Calculated properties

Q: What does HSE06 give for tetragonal Sr2MnSnO6 in I4/m, No. 87 (+1.2% isotropic strain within the (001) plane)?
A: The maximum local spin moment is 2.736 μB, the energy relative to the unstrained structure is 3.395 meV/atom and the average of the two in-plane principal stresses (tension taken as positive) is 3.736 GPa.

Task: estimate the mBJ result for Mn2CoAl in F-43m (+1% uniaxial strain along [001]).
Answer: maximum local spin moment 3.319 μB

Task: estimate the PBEsol result for monoclinic ordered MgScMo0.5W0.5O4 in C2/m, No. 12 (pressurized to 15 GPa) (remark: not the ground state).
Answer: maximum local spin moment 0.638 μB

Q: What does DD-RSH-CAM give for tetragonal gadolinium oxide fluoride (GdOF) in P4/nmm, No. 129?
A: The maximum local spin moment is 6.983 μB.

Task: estimate the r2SCAN+D3(BJ) result for MgVI4 in R-3m (+3.6% uniaxial strain along [11-20]).
Answer: maximum local spin moment 2.824 μB, energy relative to the unstrained structure 6.347 meV/atom and σ_uniaxial (tensile > 0) 1.657 GPa

Q: What does TASK give for Ba2CrSbO6 in Fm-3m (-0.75% biaxial strain in the (111) plane)?
A: The maximum local spin moment is 2.845 μB.

Q: What does PBEsol give for cubic LiYNiSi in F-43m, No. 216 (constrained to the LiYPdSi lattice)?
A: The maximum local spin moment is 0.000 μB.

Q: What does HSE06 give for orthorhombic Rb2VCl3F in Immm, No. 71 (remark: not the ground state)?
A: The maximum local spin moment is 2.437 μB.

Q: What does r2SCAN give for cubic caesium hexachlororuthenate(IV) (Cs2RuCl6) in Fm-3m, No. 225?
A: The maximum local spin moment is 1.419 μB.

Task: estimate the r2SCAN50 result for tetragonal NaFeI4 in I-4, No. 82.
Answer: maximum local spin moment 4.120 μB

Task: estimate the r2SCAN result for orthorhombic CaVO3 in Cmcm, No. 63 (remark: doubtful: two programs disagree under PBEsol).
Answer: maximum local spin moment 0.794 μB

Q: What does LDA give for monoclinic ordered PbMnS1.5Te0.5 in Pm, No. 6?
A: The maximum local spin moment is 3.511 μB.

When BiFeO3 (R3c) is measured, the ordered moment is 3.9 μB (for Fe, give or take 0.2, including the spin that spreads onto neighbouring oxygen, at 5 K, by inelastic neutron scattering, on a single crystal).
Task: estimate the r2SCAN result for rhombohedral BiFeO3 in R3c (+2% biaxial strain in the (10-10) plane).
Answer: maximum local spin moment 3.880 μB, energy relative to the unstrained structure 3.597 meV/atom and average of the two in-plane principal stresses (tension taken as positive) 2.190 GPa

When unstrained RbFeSe2 (C2/c) is measured, the ordered moment is 2.66 μB (for Fe, moment perpendicular to chain).
Task: estimate the HSE12s result for monoclinic RbFeSe2 in C2/c, No. 15 (-0.8% isotropic strain within the (010) plane).
Answer: maximum local spin moment 3.872 μB

Q: What does HSE12 give for cupric molybdate-III (-4.5% equibiaxial strain in (010), other strain components zero) (remark: not the ground state)?
A: The maximum local spin moment is 0.791 μB, the energy relative to the unstrained structure is 44.49 meV/atom and the average of the two in-plane principal stresses (tension taken as positive) is -15.58 GPa.

Q: What does r2SCAN give for orthorhombic CrSnO4 in Cmmm, No. 65 (remark: doubtful: the cells may be in different spin or electronic states, so their differences needn't come from the stated change)?
A: The maximum local spin moment is 1.971 μB.